| formula | space group | system | theory | remark | calculated bandgap energy [eV] | lab value |
|---|---|---|---|---|---|---|
| orthorhombic Ge1 Mo1 Ti1 | Pnma | at 7.5 GPa | HSE | - | 0.00 | - |
| KGeBiI6 | P312 | - | r2SCAN+D3(BJ) | - | 2.64 | - |
| tetragonal Al2 Hg5 | I4/mmm | at 2.5 GPa | HSE | - | 0.00 | - |
| orthorhombic Al5 Sb3 Te3 | Pmm2 | +0.5% biaxial strain in the (001) plane | HSE | - | 1.47 | - |
| V3Re5 | P4/mmm | - | MGGAC | - | 0.00 | - |
| hexagonal Ge2 Hf3 Si1 Ti3 | P-62m | - | HSE | - | 0.00 | - |
| Ag3PSe4 | Pmn21 | - | HSE | doubtful: this method may have relaxed the cell to another structure than the given one | 1.36 | - |
| orthorhombic Ca2 Hf1 Ir4 Nb3 | C222 | at 2 GPa | r²SCAN | - | 0.00 | - |
| ilmenite-type lithium niobate | R-3 | - | GW (G0W0 from HSE06) | - | 6.42 | LiNbO3 (R3c): optical gap = 3.78 eV (single crystal, indirect, non-reduced crystal, optical absorption) |
| AuNCO | Cmcm | - | evGW0@r2SCAN | - | 2.19 | - |
| Sc3AlO | Pm-3m | +3% biaxial strain in the (111) plane | r2SCAN-L | - | 0.00 | - |
| ZrCoGe | Pnma | -0.5% biaxial strain in the (001) plane | HSE | - | 0.00 | - |
| rhombohedral Gd1 K1 S2 | R-3m | - | GGA-PBEsol | - | 1.80 | Gd1 K1 S2 (R-3m): band gap = 3.76 eV (doped, band edge in photoluminescence excitation) |
| rhombohedral Al3 B1 In1 Sb5 | R3m | - | HSE | - | 0.00 | - |
| hexagonal rhenium trioxide (ReO3) | P6/mmm | on the lattice of WO3 | WC | - | 0.00 | unstrained ReO3 (phase not stated): band gap = 0 eV (metallic, no gap) |
| α-ThSi2-type LaSi2 | I41/amd | - | WC | - | 0.00 | band gap = 0 eV (tetragonal, a metal, no gap) |
| orthorhombic Au5 Ta1 | Cmmm | - | HSE | - | 0.00 | - |
| ordered SnSe0.5Te0.5 | - | sheet | HSE12s | - | 1.18 | - |
| BaRhO6Cl | P312 | - | HSE | - | 2.33 | - |
| D019 Fe3Ge | P6_3/mmc | -1.2% uniaxial strain along [0001] | DFT-LDA | - | 0.00 | - |
| trigonal Mo2 Pt1 S6 | P-3m1 | - | HSE | - | 0.00 | - |
| monoclinic ordered Ba1.5Sr0.5MgSi2O7 | Cm | - | HSE | - | 6.29 | - |
| SiGe7 | P-4m2 | -3% uniaxial strain along [001] | HSE | - | 0.45 | - |
| tetragonal Cu1 Hf1 Ti1 | P4/nmm | +1.5% biaxial strain in the (110) plane | r²SCAN | - | 0.00 | - |
| monoclinic C2H12Ga2N2 | P2_1/c | at 2 GPa | DSH | - | 7.42 | - |
| tetragonal Ag1 B2 Li1 S4 | I-4 | +1.12% shear strain between [110] and [001] | TPSSh | - | 2.77 | - |
| In6PSb5 | Pmmm | - | HSE | - | 0.00 | - |
| AgInSnTe4 | I-4 | - | GW (G0W0 from r2SCAN) | - | 1.47 | - |
| hexagonal tin monosulfide (SnS) | P6_3mc | at 1.5 GPa | HSE | - | 0.90 | SnS (Pnma) at ambient pressure: band gap = 1.07 eV |
| tetragonal Nb1 O5 V1 | P4/nmm | +0.75% uniaxial strain along [100] | r2SCAN+rVV10 | - | 1.57 | - |
| cubic Mo2 Nb1 W1 | Fm-3m | on the lattice of NbWCr2 | GGA-PBEsol | - | 0.00 | - |
| 1T-platinum disulfide | P-3m1 | - | M06-SX | - | 1.37 | band gap = 0.95 eV |